Calculations on Cs2Ga2As2O in C2/m (+6.75% shear strain between [100] and [010]) with GGA-PBEsol (remark: without LO-TO splitting) yield a maximum zone-center phonon frequency (no LO-TO splitting) of 616 cm-1.

Calculations on Cs2SeI4 in I4/mmm with optB88-vdW (remark: without LO-TO splitting) yield a maximum zone-center phonon frequency (no LO-TO splitting) of 142 cm-1.

Calculations on delta-Al3Ni2 in P-3m1 (shear strain of +1.5% between the [0001] and [11-20] directions) with GGA-PBEsol (remark: without LO-TO splitting) yield a maximum zone-center phonon frequency (no LO-TO splitting) of 385 cm-1.

With MACE-MPA-0 (machine-learned potential), we obtain for tetragonal Mg3PtCu2 in P4/mmm (remark: without LO-TO splitting) a maximum zone-center phonon frequency (no LO-TO splitting) of 275 cm-1.

Measurements on SO2 (Aea2) find a highest zone-centre phonon of 1322 cm⁻¹ (infrared absorption). Calculations on SO2 in Aea2 with HSE06+D3(BJ) (remark: without LO-TO splitting) yield a maximum zone-center phonon frequency (no LO-TO splitting) of 1377 cm-1.

With GGA-PBEsol, we obtain for tetragonal Zr8Ni3Ge in P422 (remark: without LO-TO splitting) a maximum zone-center phonon frequency (no LO-TO splitting) of 233 cm-1.

With MACE-MPA-0 (machine-learned potential), we obtain for BaHfTe3 in R-3c (remark: without LO-TO splitting) a maximum zone-center phonon frequency (no LO-TO splitting) of 161 cm-1.

Calculations on cubic Pb4GeSn3 in P-43m with GGA-PBEsol (remark: without LO-TO splitting) yield a maximum zone-center phonon frequency (no LO-TO splitting) of 168 cm-1.

With r²SCAN, we obtain for tetragonal InAl2P2Sb in I-4m2 (pressure: 8 GPa) (remark: without LO-TO splitting) a maximum zone-center phonon frequency (no LO-TO splitting) of 456 cm-1.

Calculations on rhombohedral SrCa3S4 in R-3m with DFT-LDA (remark: without LO-TO splitting) yield a maximum zone-center phonon frequency (no LO-TO splitting) of 335 cm-1.

Calculations on tetragonal HfFeGa5 in P4/mmm ([100] axis strained uniaxially by -3.6%) with r²SCAN (remark: without LO-TO splitting) yield a maximum zone-center phonon frequency (no LO-TO splitting) of 333 cm-1.

Calculations on orthorhombic MoW3 in Immm ((010) plane strained biaxially by +2%) with EAM (force field) (remark: without LO-TO splitting) yield a maximum zone-center phonon frequency (no LO-TO splitting) of 240 cm-1.